Simulation summary

optB86b-vdW run on Zr2TiPdSi4 [Pm], +1.5% uniaxial strain along [001] finished: N(E) within ~0.2 eV of EF = 0.410 states/eV per atom
HSE06@PBE run on AlGa₃O₆ [Cm], -2% [001] uniaxial strain finished: calculated VBM–CBM gap = 4.52 eV; vs experiment: Al0.5Ga1.5O3 (alloy, monoclinic beta, C2/m): band gap = 5.15 eV (film, XPS energy loss onset)
GGA-PBE run on LaYO3 [P3m1], -1.2% biaxial strain in the (11-20) plane finished: static dielectric constant ε0 = 23.3; vs experiment: LaYO3 (Pnma): static permittivity = 29 (film, La2O3 and Y2O3 combined 1:1)
MACE-MPA-0 (machine-learned potential) run on SnSiO₃ [R32] finished: volume per atom = 11.5 Å³ per atom
HSE06@PBE run on Zr₂CaSrO₆ [I4̄2m] finished: calculated VBM–CBM gap = 5.67 eV
GGA-PBEsol run on rock-salt SnS [Fm3̄m] finished: volume per atom = 23.6 Å³ per atom; vs experiment: volume = 24.39 Å³/atom (diffraction)
DFT-LDA run on schiavinatoite (BNbO₄) (remark: without LO-TO splitting) finished: maximum zone-center phonon frequency (no LO-TO splitting) = 1011 cm^-1
PET-OMAD-S (machine-learned potential) run on GaInPSb [P3m1] finished: ΔHf = -0.12 eV per atom